{"formula": "rock salt gallium(II) telluride", "sg": "Fm-3m, No. 225", "xc": "DFT (PBEsol)", "λ": 0.608, "electron MFP at 300 K [nm]": 7.925}
{"formula": "MgCNi3", "sg": "Pm-3m", "case": "-1.2% biaxial strain in the (001) plane", "xc": "PW91", "N(E) within ~0.2 eV of EF [states/eV per atom]": 0.866, "E_strain [meV/atom]": 3.637, "mean in-plane stress σ∥ (positive = tensile) [GPa]": -4.408}
{"formula": "BrCl3Na4", "sg": "Pm-3m, No. 221", "xc": "DFT (PBEsol)", "mass density [g/cm3]": 2.517, "⟨dNN⟩ [Å]": 2.842, "lattice parameter a [Å]": 5.683, "average bond length from Cl to its 6 closest atoms [Å]": 2.842, "average bond length from Br to its 6 closest atoms [Å]": 2.842}
{"formula": "B4Sb3P", "sg": "P-43m", "xc": "PET-OMAD-S (machine-learned potential)", "bulk modulus [GPa]": 115}
{"formula": "InAlP2", "sg": "P3m1", "case": "+0.8% biaxial strain in the (0001) plane", "xc": "GLLB-SC", "hole eff. mass (directional harmonic avg.) [m_0]": 0.368}
{"formula": "B2 cobalt aluminide", "case": "at 6 GPa", "xc": "DFT (PBEsol)", "lattice parameter a [Å]": 2.795, "mass density [g/cm3]": 6.533, "⟨dNN⟩ [Å]": 2.421, "shortest center-to-vertex distance in the Al coordination polyhedron [Å]": 2.421, "d_max from Al to its first coordination shell [Å]": 2.421, "volume change [%]": -2.803, "measured": "CoAl (Pm-3m) at ambient pressure: a = 2.86 Å; CoAl (Pm-3m) at ambient pressure: density 6.1 g/cm³"}
{"formula": "Ge3Si", "sg": "P3m1, No. 156", "case": "-3% biaxial strain in the (0001) plane", "xc": "GFN1-xTB (tight binding)", "calculated band gap [eV]": 0.0}
{"formula": "Au3CuSc4", "sg": "Im-3m, No. 229", "xc": "rSCAN", "N(E) within ~0.4 eV of EF [states/eV per atom]": 0.682}
{"formula": "cubic mercury(II) fluoride", "case": "at 6 GPa", "xc": "DFT (PBEsol)", "lowest Γ-point phonon frequency excluding acoustic modes (imaginary reported as negative) [cm-1]": 226.2, "isotropic average of the lattice thermal conductivity tensor at 300 K [W/mK]": 4.203, "direction-averaged lattice contribution to the thermal conductivity at 300 K with every element isotopically pure [W/mK]": 4.207}
{"formula": "AlB2N2P", "sg": "P3m1, No. 156", "xc": "LAK", "cell volume per atom [A^3/atom]": 10}
{"formula": "w-boron nitride", "sg": "P63mc, No. 186", "case": "at 2.5 GPa", "xc": "DFT (r2SCAN)", "hole eff. mass (directional harmonic avg.) [m_0]": 0.664}
{"formula": "GaN2Y", "sg": "P-4m2, No. 115", "xc": "DFT (PBEsol)", "remark": "without LO-TO splitting", "highest-frequency Γ mode without LO–TO splitting [cm-1]": 601}
{"formula": "BeS2Zn", "sg": "P3m1, No. 156", "xc": "r2SCAN+rVV10", "E_form [eV/atom]": -1.1}
{"formula": "hcp Ag", "sg": "P63/mmc", "case": "+3% uniaxial strain along [1-100]", "xc": "PBE+rVV10L", "calculated band gap [eV]": 0.0, "measured": "unstrained Ag (phase not stated): band gap 0 eV (a metal, no gap)"}
{"formula": "rock salt barium sulphide", "sg": "Fm-3m, No. 225", "case": "+2.4% biaxial strain in the (001) plane", "xc": "GW (G0W0@PBEsol)", "calculated direct band gap [eV]": 3.572, "measured": "unstrained BaS (NaCl type, Fm-3m): smallest direct gap 3.94 eV (single crystal, 2 K, direct gap at X point)"}
{"formula": "zinc blende boron phosphide", "case": "-0.5% uniaxial strain along [110]", "xc": "DFT (PBEsol)", "lowest Γ-point phonon frequency excluding acoustic modes (imaginary reported as negative) [cm-1]": 810.3, "isotropic average of the lattice thermal conductivity tensor at 300 K [W/mK]": 520.3, "direction-averaged lattice contribution to the thermal conductivity at 300 K with every element isotopically pure [W/mK]": 583.9, "measured": "unstrained BP (F-43m): thermal conductivity 490 W/(m K) (295 K, time-domain thermoreflectance)"}
{"formula": "TaMoCN", "sg": "P3m1", "xc": "DFT (r2SCAN)", "phonon-limited in-plane resistivity ρab at 300 K [uOhm cm]": 32.42, "300 K lattice-scattering resistivity along c [uOhm cm]": 36.25, "λ": 0.364, "electron MFP at 300 K [nm]": 7.831}
{"formula": "AlB2-type titanium diboride", "xc": "DFT (r2SCAN)", "N(E) within ~0.2 eV of EF [states/eV per atom]": 0.125}
{"formula": "antifluorite rubidium selenide", "sg": "Fm-3m, No. 225", "case": "-0.75% biaxial strain in the (001) plane", "xc": "DFT (PBEsol)", "bulk modulus [GPa]": 16}
{"formula": "beta-cristobalite silicon dioxide", "sg": "I-42d, No. 122", "xc": "GLLB-SC", "hole eff. mass (directional harmonic avg.) [m_0]": 3.350}
{"formula": "hexagonal lithium phosphide", "case": "-1% biaxial strain in the (0001) plane", "xc": "PBEsol+D3", "lowest Γ-point phonon frequency excluding acoustic modes (imaginary reported as negative) [cm-1]": 129.9}
{"formula": "TiCoIr2", "sg": "P4mm", "xc": "DFT (r2SCAN)", "basal-plane ρλ [10⁻¹⁶ Ω m²]": 8.332, "ρλ along the c-axis [10⁻¹⁶ Ω m²]": 15.22}
{"formula": "Heusler LiPd2Ge", "sg": "Fm-3m", "xc": "SCAN", "calculated band gap [eV]": 0.0, "measured": "band gap 0 eV (a metal, no gap)"}
{"formula": "BInPSb", "sg": "R3m, No. 160", "xc": "DFT (PBEsol)", "elastic constant C13 [GPa]": 36.58, "elastic constant C33 [GPa]": 184.7, "elastic constant C44 [GPa]": 37.16, "Poisson's ratio from the Hill-averaged bulk and shear moduli": 0.249, "Vickers hardness (empirical model) [GPa]": 7.020, "polycrystalline longitudinal sound velocity [km/s]": 5.082}